First-principles data

## α-caesium chloride, at 1.5 GPa
DFT (PBEsol) results
remark: without LO-TO splitting
highest Γ-point phonon frequency: 114 cm-1
experiment: CsCl (Pm-3m): highest zone-centre phonon = 101 cm⁻¹ (film, far-infrared transmission)

## RuCu2Al (Fm-3m)
r2SCAN meta-GGA results
average volume per atom: 12.6 Å3/atom

## gamma-TiAl (P4/mmm), at 20 GPa
DFT (PBEsol) results
frequency of the lowest Γ-point optical mode (negative values denote imaginary frequencies): 320.6 cm-1
phonon-limited basal-plane resistivity at room temperature: 13.52 μΩ-cm
e-ph resistivity at room temperature (I ∥ c): 24.75 μΩ-cm
λ_e-ph: 0.459
mean free path l_e of conduction electrons at room temperature: 5.662 nm
experiment: TiAl (phase not stated) at ambient pressure: resistivity = 48.5 μΩ cm (fused sample)

## cubic cadmium(II) selenide (F-43m), at 4.5 GPa
DFT (PBE) results
average volume per atom: 27.4 Å3/atom
experiment: CdSe (P63mc) at ambient pressure: volume = 28.05 Å³/atom (diffraction)

## hafnium disilicide (Fddd)
DFT (PBEsol) results
density of states within about 0.2 eV of the Fermi energy: 0.299 states/eV per atom
direction-averaged Drude plasma frequency: 5.744 eV
product of resistivity and electron mean free path, averaged over directions: 12.40 10⁻¹⁶ Ω m²
experiment: HfSi2 (Cmcm): plasma energy = 1.5 eV (Drude parameters from optical data collated by Nava et al.)

## elemental silicon
GW (G₀W₀@PBE) results
calculated min. direct gap: 3.191 eV
experiment: smallest direct gap = 3.4 eV (298 K, at Γ)

## BaCu₂S₂ (I4/mmm)
r2SCAN meta-GGA results
average volume per atom: 19.1 Å3/atom
experiment: BaCu2S2 (Pnma): volume = 19.51 Å³/atom (diffraction)

## zinc-blende ZnSe (F-43m), -1.6% uniaxial strain along [001]
Stillinger-Weber (force field) results
average volume per atom: 22.7 Å3/atom
experiment: unstrained ZnSe (F-43m): volume = 22.76 Å³/atom (diffraction)